compound, symmetry, system, expt., theory, remark, result
tetragonal barium manganese vanadium antimonide Ba2MnVSb4, "I-4m2, #119", -, -, MACE-MPA-0 (machine-learned potential), not the ground state, lowest optical phonon at the zone centre (negative if imaginary) -66.98 cm⁻¹
WC-type ZrTe, -, "biaxially strained by +1.5% in the (0001) plane, cell otherwise fixed", -, MACE-MPA-0 (machine-learned potential), -, lowest optical phonon at the zone centre (negative if imaginary) 162.7 cm⁻¹
orthorhombic potassium cesium sulfide K5CsS6, "Amm2, #38", -, -, PBE, -, lowest optical phonon at the zone centre (negative if imaginary) 55.81 cm⁻¹
CuAu-ordered InGaSb2, P-4m2, +3.6% shear strain between [110] and [001], -, PBEsol, -, lowest optical phonon at the zone centre (negative if imaginary) 41.32 cm⁻¹
tetragonal ordered Sn0.25Si0.75, "P-4m2, #115", under uniaxial strain of +0.75% in the [110] direction, -, PET-OMat-S (machine-learned potential), -, lowest optical phonon at the zone centre (negative if imaginary) 98.33 cm⁻¹
rhombohedral sodium yttrium fluoride NaYF4, "R-3m, #166", -, -, PBE, doubtful, lowest optical phonon at the zone centre (negative if imaginary) 122.8 cm⁻¹
trigonal ordered InSe0.5S0.5, "P3m1, #156", 4.5 GPa, -, PBE+D3(BJ), -, lowest optical phonon at the zone centre (negative if imaginary) 33.27 cm⁻¹
Li2SiO3, Cmc21, -, "refractive index 1.611 (at 589 nm, greatest principal value, quoted from Merwin in Kracek)", r2SCAN, -, lowest optical phonon at the zone centre (negative if imaginary) 210.0 cm⁻¹; mean electronic relative permittivity 2.562; long-wavelength refractive index (mean over directions) 1.601
tetragonal niobium phosphide NbP, "I4_1md, #109", -, -, PBEsol, -, lowest optical phonon at the zone centre (negative if imaginary) 180.5 cm⁻¹
rhombohedral SmYO2F2, "R3m, #160", -, -, SevenNet-0 (machine-learned potential), -, lowest optical phonon at the zone centre (negative if imaginary) 109.0 cm⁻¹
monoclinic GeSn2N4, "P2_1/m, #11", -, -, PBEsol, -, lowest optical phonon at the zone centre (negative if imaginary) 61.86 cm⁻¹
orthorhombic MgW intermetallic, "Cmmm, #65", "biaxially strained by -3% in the (010) plane, cell otherwise fixed", -, PBEsol, -, lowest optical phonon at the zone centre (negative if imaginary) 112.9 cm⁻¹
rhombohedral WS2, -, 1.5 GPa, -, PBE+D3(BJ), -, lowest optical phonon at the zone centre (negative if imaginary) 299.9 cm⁻¹
monoclinic ordered Si0.5Ge0.5, "P2_1/m, #11", "(001) biaxial strain, ε = +2.4%", -, r2SCAN, -, lowest optical phonon at the zone centre (negative if imaginary) 90.36 cm⁻¹
Si3C5, P-43m, -1.5% biaxial strain in the (001) plane, -, WC, -, lowest optical phonon at the zone centre (negative if imaginary) 376.7 cm⁻¹
alpha-quartz SiO2, -, "(0001) biaxial strain, ε = -1.2%", "unstrained SiO2 (α-quartz, P3121): electronic permittivity 2.4", PBE, -, lowest optical phonon at the zone centre (negative if imaginary) 119.0 cm⁻¹; mean electronic relative permittivity 2.447
rhombohedral Mg2AsI, "R3m, #160", -, -, PET-MAD-S 1.6 (machine-learned potential), -, lowest optical phonon at the zone centre (negative if imaginary) 35.07 cm⁻¹
trigonal Ag3BrI2, "P-3m1, #164", -, -, PBE, -, lowest optical phonon at the zone centre (negative if imaginary) 12.10 cm⁻¹
Ge3Si, R3m, +2.4% shear strain between [0001] and [11-20], -, Tersoff (force field), -, lowest optical phonon at the zone centre (negative if imaginary) 118.0 cm⁻¹
zinc-blende AlP, "F-43m, #216", "(110) biaxial strain, ε = +1.2%", -, LDA, -, lowest optical phonon at the zone centre (negative if imaginary) 427.7 cm⁻¹
Li3AgCl3Br, I4mm, -1% uniaxial strain along [110], -, PBE, -, lowest optical phonon at the zone centre (negative if imaginary) 43.65 cm⁻¹; mean electronic relative permittivity 3.347
wurtzite GaAs, P63mc, -3% biaxial strain in the (0001) plane, -, PBE, -, lowest optical phonon at the zone centre (negative if imaginary) 54.32 cm⁻¹
monoclinic ruthenium platinum nickel silicide Ru2PtNiSi4, "Pm, #6", -, -, PET-OMat-S (machine-learned potential), -, lowest optical phonon at the zone centre (negative if imaginary) 99.85 cm⁻¹
orthorhombic ordered Ge0.25Si0.75O2, "Cmmm, #65", "biaxially strained by +1.6% in the (001) plane, cell otherwise fixed", -, PBEsol, -, lowest optical phonon at the zone centre (negative if imaginary) 210.3 cm⁻¹; mean electronic relative permittivity 3.724; long-wavelength refractive index (mean over directions) 1.930